Computed values

Task: estimate the r2SCAN+D3(BJ) result for InTaSe<sub>4</sub> [P-6m2] (at a pressure of 0.5 GPa).
Answer: average volume per atom 23.3 Å^3/atom

Task: estimate the PBEsol result for Pd<sub>2</sub>HgAg [C2/m] (biaxial ε<sub>∥</sub> = +1%, (010) plane).
Answer: average volume per atom 16.4 Å^3/atom

Task: estimate the PET-OMat-S (machine-learned potential) result for TaWMo<sub>2</sub>P<sub>4</sub> [Pmm2] (biaxial ε<sub>∥</sub> = +1.6%, (001) plane).
Answer: average volume per atom 15.2 Å^3/atom

Task: estimate the PBE result for RhNi<sub>2</sub>Al<sub>6</sub> [C2/m] (at a pressure of 15 GPa).
Answer: average volume per atom 14.4 Å^3/atom

Q: What does PBE+D3(BJ) give for WMoS<sub>2</sub>Se<sub>2</sub> [P-3m1] (uniaxially strained by +0.5% along [1-100])?
A: The average volume per atom is 18.6 Å^3/atom.

Q: What does PBEsol give for PbLaNi2S6 [Fm-3m]?
A: The average volume per atom is 18.1 Å^3/atom.

Q: What does PET-OMat-S (machine-learned potential) give for Co<sub>6</sub>ZrSiGe<sub>5</sub> [P6mm]?
A: The average volume per atom is 13.1 Å^3/atom.

Task: estimate the EAM (force field) result for hcp copper.
Answer: average volume per atom 12.0 Å^3/atom
When Cu (Fm-3m) is measured, the volume is 11.79 Å³/atom (293 K, diffraction).

Task: estimate the PBE result for SrHCl (strontium hydride chloride) [P4/nmm].
Answer: average volume per atom 19.9 Å^3/atom
In experiments on SrHCl (P4/nmm), the volume is 19.50 Å³/atom (diffraction).

Task: estimate the revPBE+D3(BJ) result for Li<sub>3</sub>As (trilithium arsenide) [Fm-3m].
Answer: average volume per atom 12.8 Å^3/atom
In the lab, Li3As (P63/mmc) shows a volume of 16.27 Å³/atom (diffraction).

Task: estimate the PBE result for KLaNb<sub>2</sub>O<sub>6</sub> [P4/mmm].
Answer: average volume per atom 13.3 Å^3/atom

Task: estimate the PET-MAD-S 1.6+D3(BJ) (machine-learned potential) result for HgZnBiI [P3m1].
Answer: average volume per atom 34.9 Å^3/atom

Task: estimate the PET-OMat-S (machine-learned potential) result for C14 TiCr<sub>2</sub> [P6<sub>3</sub>/mmc].
Answer: average volume per atom 13.4 Å^3/atom
When TiCr2 (P63/mmc) is measured, the volume is 14.05 Å³/atom (diffraction).

Q: What does PBEsol give for CdAl [R-3m]?
A: The average volume per atom is 18.8 Å^3/atom.

Q: What does PBE+D3(BJ) give for high quartz (silicon(IV) oxide) (biaxial ε<sub>∥</sub> = -1%, (0001) plane)?
A: The average volume per atom is 13.6 Å^3/atom.
When unstrained SiO2 (P6222) is measured, the volume is 13.23 Å³/atom (diffraction).

Q: What does r2SCAN give for AcH2 [Fm-3m]?
A: The average volume per atom is 17.3 Å^3/atom.

Q: What does PET-OMat-S (machine-learned potential) give for HfNiSi<sub>4</sub> [R-3m]?
A: The average volume per atom is 15.7 Å^3/atom.

Task: estimate the PBEsol result for Li4Cd2SnGeS8 [Pm] (at 0.5 GPa).
Answer: average volume per atom 21.4 Å^3/atom

Q: What does PBEsol give for TiSi2O6 [C222] (-1% uniaxial strain along [100])?
A: The average volume per atom is 15.7 Å^3/atom.

Q: What does PBE give for NaLiMn<sub>2</sub>Se<sub>4</sub> [Pm]?
A: The average volume per atom is 23.9 Å^3/atom.

Task: estimate the PBE result for Mg2NbO4 [Imma].
Answer: average volume per atom 11.5 Å^3/atom

Task: estimate the vdW-DF-cx result for ZnSiN<sub>2</sub> (zinc silicon nitride) [P3m1] (biaxial ε<sub>∥</sub> = -0.75%, (0001) plane).
Answer: average volume per atom 10.5 Å^3/atom

Task: estimate the PBEsol result for BaSb<sub>2</sub>O<sub>6</sub> (barium metaantimonate) [P-31m] (biaxial ε<sub>∥</sub> = -3.6%, (11-20) plane).
Answer: average volume per atom 15.1 Å^3/atom
Experimentally, unstrained BaSb2O6 (P-31m) has a volume of 15.59 Å³/atom (294 K, diffraction).

Task: estimate the PET-OMAD-S (machine-learned potential) result for ordered W<sub>0.5</sub>Mo<sub>0.5</sub>O<sub>3</sub> [P4/mmm] (at a pressure of 4 GPa).
Answer: average volume per atom 13.5 Å^3/atom